With DFT-HSE06, we obtain for CsBi2CuS4 (Cmc21) a calculated band gap of 1.27 eV.
Calculations on silver indium telluride (#122) with HSEsol yield a calculated band gap of 0.96 eV. When it is measured, the band gap is 1.04 eV.
With DFT-HSE06, we obtain for Ag2ZrTe3 (#12) a calculated band gap of 0.89 eV.
With r2SCANh, we obtain for cation-ordered orthorhombic zinc titanium nitride a calculated band gap of 3.43 eV.
Calculations on ScNbN2 (#194) with DFT-HSE06 yield a calculated band gap of 0.43 eV.
With DFT-HSE06, we obtain for β-zirconium nitride iodide a calculated band gap of 1.48 eV.
With DFT-r2SCAN, we obtain for mercury(II) tellurite (#2) a calculated band gap of 2.62 eV.
With HSEsol, we obtain for Mg8ZnBe7Te16 (#82) a calculated band gap of 2.75 eV.